DFT results

G0W0+BSE predicts that HNiOCl [Cm] (moments aligned ↑↑↓) has a binding energy of the lowest zero-momentum exciton of 4.597 eV and an EX (lowest bright state) of 5.320 eV. GGA-PBEsol predicts that In3Cu12Fe [P4/mmm] (+1.5% uniaxial strain parallel to [100]) has a net spin moment of 0.15 μB per atom. v2-sregTM gives Zr2CaBaO6 [P4/mmm] (keeping the BaCaTi2O6 lattice) a calculated bandgap energy of 3.68 eV. DFT-LDA gives Pd4CdO8 [R-3m] (remark: doubtful: it includes the strain energy of another functional's geometry) a ΔHf of -0.73 eV per atom. Hartree-Fock gives K2AuCuSe2 [C2/m] (+1.5% biaxial strain in the (010) plane) a calculated lowest direct band-gap energy E_dir of 8.372 eV. GGA-PBEsol gives W3VZr2 [P4/mmm] an elastic constant C33 of 257.0 GPa, an elastic constant C44 of 37.48 GPa, a VRH Poisson's ratio of 0.405, a polycrystalline longitudinal sound velocity of 4.341 km s⁻¹, a transverse wave speed cT in a polycrystalline solid of 1.737 km s⁻¹ and a θD^el of 228.5 K. r²SCAN gives Al5NiNbTi [P2] a near-Fermi-level density of states (DOS, window half-width ≈ 0.2 eV) of 0.648 states/eV per atom. rMS-RPBEl predicts that FeAs3O7 [C2221] (remark: not the ground state; doubtful) has a ΔHf of -0.79 eV per atom. BLYP gives SrB2PbSe6 [R-3] a calculated bandgap energy of 0.00 eV. PET-OMat-S (machine-learned potential) gives Au5Pu [P6/mmm] a ΔHf of -0.26 eV per atom. rVV10 predicts that CSe2 [Pnma] has an average volume per atom of 28.2 Å3/atom. PBEsol+D3(BJ) gives SnCdAu2S4 [I-42m] an average volume per atom of 23.1 Å3/atom. SevenNet-0 (machine-learned potential) predicts that Al6CuNi3 [P3m1] has a wavenumber of the lowest-lying optical phonon at the Brillouin zone centre (negative if imaginary) of 73.47 cm⁻¹. PET-OMAD-S (machine-learned potential) predicts that BiZnIn [Cm] has an average volume per atom of 24.7 Å3/atom. GGA-PBEsol gives NaSO4 [P-1] an absorption edge at α = 10 μm⁻¹ of 5.317 eV, an optical reflectance for 589 nm light of 6.243 %, an index of refraction at 589 nm of 1.666, an extinction coefficient at 589 nm of 0.000, an index of refraction at 193 nm of 1.787 and an extinction coefficient at 193 nm of 0.150. GGA-PBEsol predicts that USbS [I4/mmm] has a volumetric mass density of 9.851 g cm⁻³, an average distance from each atom to its closest neighbor of 2.720 Å, a unit-cell edge length a of 3.990 Å, a lattice parameter c of 16.59 Å and a mean bond length between the Sb site and its 8 nearest neighbours of 3.056 Å. PET-OMat-S (machine-learned potential) predicts that Rb4KNaLi2Te4 [I-42m] (on the lattice of Rb4NaAgLi2Te4) has an elastic constant C44 of 6.34 GPa, a VRH Poisson's ratio of 0.339, a polycrystalline longitudinal sound velocity of 3.018 km s⁻¹, a transverse wave speed cT in a polycrystalline solid of 1.490 km s⁻¹ and a θD^el of 152.8 K. HSE gives Lu3CAs [Cmcm] (on the lattice of Sc3CAs) a calculated bandgap energy of 0.00 eV. r²SCAN gives L1₁-ordered CuPt a θD^el of 323.3 K. As measured, it has a Debye temperature of 314 K (from the low-temperature heat capacity, on a sample with 50.44 at.% Pt). HSE gives Sc8AsP5Se2 [Immm] (keeping the Sc8AsP5S2 lattice) a calculated bandgap energy of 0.00 eV. PET-MAD-S 1.6 (machine-learned potential) predicts that Sc4N2Te3 [Pnma] (+3% uniaxial strain parallel to [100]) has a total energy per atom referenced to zero strain of 5.452 meV atom⁻¹ and a σ (uniaxial, tension positive) of 2.510 GPa. DFT-LDA gives InNbO4 [C2/c] a calculated lowest direct band-gap energy E_dir of 2.211 eV. r²SCAN predicts that PbTeO3 [P21/c] has a ΔHf of -1.27 eV per atom. r²SCAN gives MgFe2O3 [C2/m] a mean bond length between the Fe site and its 6 nearest neighbours of 2.155 Å. GGA-PBEsol predicts that NbMnBa2O6 [Fm-3m] (antiferromagnetic order between adjacent (001) planes) has a net spin moment of 0.00 μB per atom. r²SCAN gives Ni5CoO8 [F-43m] a ΔHf of -1.10 eV per atom. PBEsol+DMFT predicts that MoNa3O4 [I-42m] has a largest long-lived d-shell local moment in the paramagnetic state of 0.791 μ_B and a max. instantaneous d moment of 1.630 μ_B. r2SCAN+rVV10 predicts that PdZr2Si2 [C2/m] has a near-Fermi-level density of states (DOS, window half-width ≈ 0.2 eV) of 0.411 states/eV per atom. r²SCAN gives TiCaSeO6 [P312] (remark: doubtful) a direction-averaged hole mass mh (harmonic mean) of 5.440 m₀. HSE gives AgCuSi4N6 [P-6m2] a calculated lowest direct band-gap energy E_dir of 1.395 eV. DD-PBE0 gives MoPbO4 [I41/amd] (keeping the BaMoO4 lattice) a calculated lowest direct band-gap energy E_dir of 5.397 eV. GGA-PBEsol predicts that SrCu2O2 [I41/amd] has an average volume per atom of 14.3 Å3/atom.